| crystal | symmetry | functional | theoretical band-gap energy [eV] | observed |
|---|---|---|---|---|
| monoclinic ordered Ga0.25Al0.75N | Cm | hybrid DFT (HSE06) | 4.91 | Ga0.25Al0.75N (alloy, wurtzite, P63mc): band gap = 5.25 eV (film, 300 K, deep-UV photoluminescence) |